Compound	Symmetry	System	Method	Result	expt.
calcium platinum arsenide (CaPtAs2)	Cmcm	-	PET-OMat-S (machine-learned potential)	formation energy -0.75 eV per atom	-
ZnY2SiN4	I-42m	-	DFT-PBEsol	shear modulus (Hill average) 27.18 GPa; Young's modulus (Hill average) 76.33 GPa; elastic constant C11 169.3 GPa; elastic constant C12 112.2 GPa; elastic constant C13 116.9 GPa	-
zirconium platinum silicide (Zr4PtSi4)	C2/m	-	SCAN	calculated band gap 0.00 eV	-
C6H4N2Se	P21/c	external pressure of 1.5 GPa	PET-OMAD-S+D3(BJ) (machine-learned potential)	volume 10.2 Å³ per atom	C6H4N2Se (P21/c) at ambient pressure: volume 12.63 Å³/atom (291 K, diffraction)
indium aluminum phosphide (InAl6P7)	R3m	uniaxially strained by +2% along [11-20], zero transverse strain	DFT-r2SCAN	hole mass (harmonic mean over directions) 0.422 m_e; energy relative to the unstrained cell 4.131 meV/atom; uniaxial stress, positive in tension 3.091 GPa	-
ZnTiGeO5	C2/c	-	MACE-MPA-0 (machine-learned potential)	formation energy -2.24 eV per atom	-
potassium thallium gold iodide (KTlAu2I4)	I222	-3.6% (010) biaxial strain	DFT-PBEsol	calculated smallest direct gap 2.259 eV	-
intermetallic VRh6In	P4/mmm	-	DFT (LDA)	calculated band gap 0.00 eV	-
lanthanum chromium silicide (LaCr2Si2)	I4/mmm	uniaxial [110] strain of +1.6%	PBEsol+DMFT	largest lasting moment of a d shell in the paramagnet 2.533 μB; largest instantaneous moment of a d shell 3.091 μB	-
intermetallic Nb5Ag	Cmmm	uniaxial [001] strain of +1.6%	DFT-r2SCAN	volume 17.9 Å³ per atom	-
niobium tungsten silicide (Nb5WSi4)	P4/mmm	-	DFT-PBEsol	bulk modulus 194 GPa	-
barium gold phosphide (BaAuP)	I-4m2	lattice parameters set to SrAuP values	DFT-r2SCAN	bulk modulus 100 GPa	-
strontium tungsten silver oxide (Sr2WAgO6)	C2/m	uniaxial [001] strain of +3.6%	DFT-PBEsol	density of states within about 0.2 eV of the Fermi level 0.312 states/eV per atom; energy relative to the unstrained cell 6.141 meV/atom; uniaxial stress, positive in tension 4.233 GPa	-
intermetallic La3Hg2Sn4	C2/m	-	PET-OMAD-S (machine-learned potential)	lowest optical phonon at the zone centre (negative if imaginary) 48.27 cm⁻¹	-
hafnium nickel silicide (HfNiSi3)	P2/m	-1.6% (100) biaxial strain	DFT-HSE06	calculated band gap 0.00 eV	-
BaSnZrTiO6	P4mm	-0.75% biaxial strain in the (001) plane	DFT-PBEsol	energy relative to the unstrained cell 0.689 meV/atom; mean in-plane stress, positive in tension -1.031 GPa	-
strontium platinum antimonide (SrPtSb)	P63/mmc	-	OFR2	formation energy -0.99 eV per atom	-
Cs2AgBiCl6 double perovskite	Fm-3m	-	SevenNet-0 (machine-learned potential)	volume 32.9 Å³ per atom	volume 31.43 Å³/atom (293 K, diffraction)
Cd3Mg3S2Se4	P3m1	uniaxial [11-20] strain of -1%	DFT-PBEsol	hole mass (harmonic mean over directions) 0.441 m_e; energy relative to the unstrained cell 0.400 meV/atom; uniaxial stress, positive in tension -0.447 GPa	-
calcium hafnium sulfide (Ca6HfS8)	Fm-3m	uniaxial [111] strain of +3%	DFT-PBEsol	hole mass (harmonic mean over directions) 0.603 m_e; energy relative to the unstrained cell 4.872 meV/atom; uniaxial stress, positive in tension 2.337 GPa	-
Sr2SnO4	P42/ncm	-0.5% uniaxial strain along [001]	DFT-HSE06	calculated smallest direct gap 4.629 eV; median energy of the optical transitions 10.93 eV; energy relative to the unstrained cell 0.196 meV/atom; uniaxial stress, positive in tension -0.755 GPa	unstrained Sr2SnO4 (Cmce): optical gap 4.6 eV (roughly, at an unstated temperature, by optical absorption)
intermetallic Ir2Co8NiPt	C2	-	DFT-r2SCAN	density of states within about 0.4 eV of the Fermi level 0.931 states/eV per atom; spin polarisation near the Fermi level -58.45 %; largest spin moment on one atom 1.961 μB	-
Cu4InGaAl2S8	Amm2	+2% uniaxial strain along [100], other dimensions held	SevenNet-l3i5 (machine-learned potential)	energy relative to the unstrained cell 2.967 meV/atom; uniaxial stress, positive in tension 2.413 GPa	-
HgMnTe2	P3m1	on the lattice of HgZnTe2	DFT (LDA)	density of states within about 0.2 eV of the Fermi level 0.456 states/eV per atom; mean Fermi velocity 2.547 10⁵ m/s; spin polarisation near the Fermi level -47.49 %; largest spin moment on one atom 3.858 μB	-